At the HSE06@PBE level, ordered GaP$_{0.5}$As$_{0.5}$ (No. 156) ((0001)-plane biaxial strain: +2.4%, cell clamped out of plane) shows a computed E$_g$ (direct) of 1.260 eV. Experimentally, GaP0.5As0.5 (alloy, F-43m) has a smallest direct gap of 2.04 eV (polycrystal, 1e+17 carriers per cm³, 300 K, electroreflectance).

According to PET-OMAD-S (machine-learned potential), silica (No. 5) (-2% equibiaxial strain in (001)) has an E(ε) − E(0) of 4.771 meV per atom and an avg. in-plane stress (+ = tension) of -2.181 GPa.

According to GGA-PBEsol, Cs2CuF6 (Fm-3m) (-3% biaxial strain in the (001) plane) has a density of 4.314 g/cm3 and a mean nearest-neighbor separation of 2.109 Å.

At the AM05 level, GaAlAsSb (No. 160) shows a computed electronic band gap of 0.24 eV.

According to PET-OMat-S (machine-learned potential), Hf$_4$ZrNbN$_6$ (No. 156) (-1.5% equibiaxial strain in (0001)) has an E(ε) − E(0) of 6.468 meV per atom and an avg. in-plane stress (+ = tension) of -5.994 GPa.

According to PBE+D3(BJ), SnSSe (No. 8) (+0.8% equibiaxial strain in (001)) has a V/N of 24.3 Å³ per atom.

According to PET-OMAD-S (machine-learned potential), Al$_5$InAsSb$_5$ (No. 8) has a lowest ω$_{opt}$(Γ) (< 0 if imaginary) of 37.84 cm^-1.

According to LDA (VWN), MnSn2 (I4/mcm) (-1.5% biaxial strain in the (100) plane) has a total magnetic moment per atom of 0.61 μB per atom.

According to PET-OMat-S (machine-learned potential), SnP3 (R-3m) (+4.5% uniaxial strain along [0001]) has a lowest ω$_{opt}$(Γ) (< 0 if imaginary) of 72.60 cm^-1.

At the r²SCAN level, iron vanadate (No. 22) (using the FeNbO$_4$ cell parameters) shows a total magnetic moment per atom of 0.00 μB per atom.

According to GGA-PBE, HfSnSi2O8 (Immm) has a m$_e$* of 0.33 m₀.

According to GGA-PBE, MgPb2S2Se (Immm) has a lowest ω$_{opt}$(Γ) (< 0 if imaginary) of 37.09 cm^-1, a mean electronic dielectric constant ε$_∞$ of 11.73 and an isotropically averaged refractive index n(λ → ∞) of 3.425.

At the MACE-MPA-0 (machine-learned potential) level, a sheet of vanadium ditelluride shows a lowest ω$_{opt}$(Γ) (< 0 if imaginary) of 79.87 cm^-1.

At the GGA-PBE level, Sr$_2$ZrSnO$_6$ (No. 87) (at a pressure of 6 GPa) shows a computed E$_g$ (direct) of 4.167 eV.

According to GGA-PBE, MoOS (No. 216) ([001], [110] shear strain component = +3.6%) has a lowest ω$_{opt}$(Γ) (< 0 if imaginary) of 229.3 cm^-1.

According to GGA-PBE, Pb3HfTi2O9 (P-3m1) (-3% biaxial strain in the (10-10) plane) has an E(ε) − E(0) of 19.40 meV per atom and an avg. in-plane stress (+ = tension) of -7.955 GPa.

According to GGA-PBE, ZrNbN$_2$ (No. 123) (-1.2% equibiaxial strain in (110)) has a lattice constant a of 3.175 Å, a unit-cell edge length c of 4.461 Å, a density of 7.836 g/cm3, a mean nearest-neighbor separation of 2.224 Å, a shortest bond length from N to its first coordination sphere of 2.224 Å and a maximum first-shell N–neighbour separation r$_{max}$ of 2.265 Å.

At the PET-OMat-S (machine-learned potential) level, KScN2I2 (P4/mbm) shows a formation energy per atom of -0.97 eV/atom.

According to WC, Ir$_3$O$_8$ (No. 65) has an average DOS within approximately ±0.4 eV of the Fermi level of 0.708 states/eV per atom.

At the HSE03 level, Mn$_2$ZnS$_3$ (No. 15) (remark: not the ground state) shows a total magnetic moment per atom of 1.67 μB per atom.

According to PET-OMAD-S (machine-learned potential), Hg3Zn3S5Te (P3m1) has a stiffness matrix element C44 of 18.06 GPa, a ν$_H$ of 0.350, an isotropic aggregate V$_P$ of 3.696 km/s, a polycrystalline shear wave velocity of 1.775 km/s and a Debye temperature derived from elastic moduli of 207.3 K.

At the GGA-PBEsol level, magnesium silver antimonide (No. 216) (+2.4% equibiaxial strain in (001)) shows a density of 6.133 g/cm3, a mean nearest-neighbor separation of 2.818 Å, a shortest bond length from Sb to its first coordination sphere of 2.818 Å, a maximum first-shell Sb–neighbour separation r$_{max}$ of 2.818 Å and a strain perpendicular to the (001) plane of -3.213 %.

According to r²SCAN, Ti$_3$V$_2$N$_5$ (No. 166) (at a pressure of 20 GPa) has a relative volume change of -5.580 %.

According to GGA-PBEsol, CsKOs4O12 (I-4m2) has an average DOS within approximately ±0.4 eV of the Fermi level of 0.529 states/eV per atom.

At the GW (G0W0 from LDA) level, tetragonal hafnium oxide shows a computed E$_g$ (direct) of 6.554 eV. Measurements on HfO2 (monoclinic, P21/c) find a smallest direct gap of 5.61 eV (powder, 300 K, diffuse reflectance).

At the optB88-vdW level, Mn$_2$FeCo (No. 123) shows a total magnetic moment per atom of 1.76 μB per atom.

At the GGA-PBE level, ordered Ti$_{0.5}$Zr$_{0.5}$O$_2$ (No. 166) (at a pressure of 6 GPa) shows a hole eff. mass (directional harmonic avg.) of 0.647 m₀.

At the GGA-PBEsol level, ordered Hf$_{0.5}$Zr$_{0.5}$O$_2$ (No. 115) (-1% equibiaxial strain in (001)) shows an E(ε) − E(0) of 4.397 meV per atom and an avg. in-plane stress (+ = tension) of -6.111 GPa.

At the GGA-PBEsol level, CoNi$_3$GeSi$_3$ (No. 6) shows a formation energy per atom of -0.54 eV/atom.

According to GGA-PBEsol, ordered Hf$_{0.5}$Zr$_{0.5}$C (No. 123) (-3% strain applied along the [100] axis) has an average DOS within approximately ±0.2 eV of the Fermi level of 0.141 states/eV per atom.

At the GGA-PBE level, Mo$_5$Ge$_3$ (No. 140) ((001)-plane biaxial strain: +1.6%, cell clamped out of plane) shows an average DOS within approximately ±0.4 eV of the Fermi level of 0.695 states/eV per atom, an E(ε) − E(0) of 12.25 meV per atom and an avg. in-plane stress (+ = tension) of 7.641 GPa.

At the GGA-PBEsol level, MgCdZn$_2$O$_4$ (No. 156) shows a stiffness matrix element C13 of 98.73 GPa, a stiffness matrix element C33 of 197.4 GPa and a stiffness matrix element C44 of 24.84 GPa.